[EAM (force field)] Fe6PdPt [P4/mmm]: compression modulus = 148 GPa
[GGA-PBE] ordered Cs0.5Rb0.5Br [R-3m]: compression modulus = 11 GPa
[SevenNet-l3i5 (machine-learned potential)] TiW2NbCo8 [P3m1]: compression modulus = 238 GPa
[PET-OMAD-S (machine-learned potential)] WGeSi [I4mm]: compression modulus = 200 GPa
[SevenNet-l3i5 (machine-learned potential)] HfCd2 [P63/mmc]: compression modulus = 89 GPa
[GGA-PBEsol] LaTl3 [Pm-3m], on the lattice of LaIn3: compression modulus = 71 GPa
[GGA-PBE] ordered ZnS0.5Se0.5 [P3m1]: compression modulus = 63 GPa
[PET-OMat-S (machine-learned potential)] ordered Ga0.5Al0.5Sb [R3m]: compression modulus = 48 GPa
[SevenNet-l3i5 (machine-learned potential)] VC [Fm-3m], on the lattice of TaC: compression modulus = 85 GPa
[GGA-PBEsol] ordered Sn0.5Ge0.25Si0.25 [P-4m2]: compression modulus = 56 GPa
[PET-OMAD-S (machine-learned potential)] zinc-blende GaN: compression modulus = 179 GPa; vs observed: GaN (P63mc): bulk modulus 180 GPa
[GGA-PBEsol] Fe3NiN [Pm-3m], on the lattice of Fe3PdN: compression modulus = 160 GPa
[MACE-MPA-0 (machine-learned potential)] Sr2TiOsS6 [I4/m]: compression modulus = 78 GPa
[MACE-MPA-0 (machine-learned potential)] PtCoNi2B2 [Fmm2]: compression modulus = 259 GPa
[SevenNet-l3i5 (machine-learned potential)] HfMoN2 [C2/m]: compression modulus = 184 GPa
[MACE-MPA-0 (machine-learned potential)] SnSrTa2O6 [P4/mmm] (remark: doubtful: the cell is unstable against strain in DFT): compression modulus = 190 GPa
[PET-OMat-S (machine-learned potential)] Cd3S2Se [I-4m2]: compression modulus = 50 GPa
[GGA-PBE] Nb4CN3 [Pm-3m]: compression modulus = 308 GPa
[Stillinger-Weber (force field)] ordered ZnS0.75Te0.25 [P3m1]: compression modulus = 107 GPa
[SevenNet-l3i5 (machine-learned potential)] SnGeSeTe [P4mm]: compression modulus = 27 GPa
[PET-OMat-S (machine-learned potential)] Cs2TlNiF6 [Fm-3m]: compression modulus = 48 GPa
[Stillinger-Weber (force field)] HgZn5S6 [P3m1]: compression modulus = 78 GPa
[PET-OMat-S+D3(BJ) (machine-learned potential)] ordered InTe0.5Se0.5 [R3m]: compression modulus = 26 GPa
[PET-OMat-S (machine-learned potential)] HfVO4 [Pmn21]: compression modulus = 150 GPa
[GGA-PBE] fcc Co: compression modulus = 211 GPa; vs observed: bulk modulus 187 GPa (fcc)
[MACE-MPA-0 (machine-learned potential)] PdNi7Si8 [Pm]: compression modulus = 162 GPa
[MACE-MPA-0 (machine-learned potential)] Re2MoO9 [P4/mmm]: compression modulus = 207 GPa
[PET-OMAD-S (machine-learned potential)] Mg2ZnPAs [P3m1]: compression modulus = 65 GPa
[MACE-MPA-0 (machine-learned potential)] In3PAs2 [P3m1]: compression modulus = 58 GPa
[GGA-PBEsol] NaCl-type ZnTe: compression modulus = 65 GPa; vs observed: ZnTe (F-43m): bulk modulus 51 GPa
[SevenNet-0 (machine-learned potential)] RuVO3 [R3c] (remark: not the ground state; doubtful: it relaxed to a cell whose proportions differ from the given one's by over 8%): compression modulus = 199 GPa
[PBE+D4] beta-MgCl2: compression modulus = 21 GPa